How well do first-principles methods describe rhombohedral HoOF?

### Formation energy
| source | value | notes |
|---|---|---|
| r2SCAN+rVV10 | -4.338 eV/atom | calculated |
| PBEsol | -3.774 eV/atom | calculated |
| r2SCAN | -4.253 eV/atom | calculated |
| vdW-DF3-opt2 | -4.116 eV/atom | calculated |
| SevenNet-l3i5 (machine-learned potential) | -3.926 eV/atom | calculated |
| optB86b-vdW | -4.094 eV/atom | calculated |
| lab | -1220 kJ/mol, or -4.21 eV/atom | formation enthalpy, powder, 298 K, oxide melt drop solution calorimetry |

### Lattice constant a
| source | value | notes |
|---|---|---|
| PBEsol | 3.774 Å | calculated |
| lab | 3.801 Å | rhombohedral, hexagonal axes |
| lab | 3.804 Å | powder X-ray diffraction |

### Lattice constant c
| source | value | notes |
|---|---|---|
| PBEsol | 18.81 Å | calculated |
| lab | 18.95 Å | rhombohedral, hexagonal axes |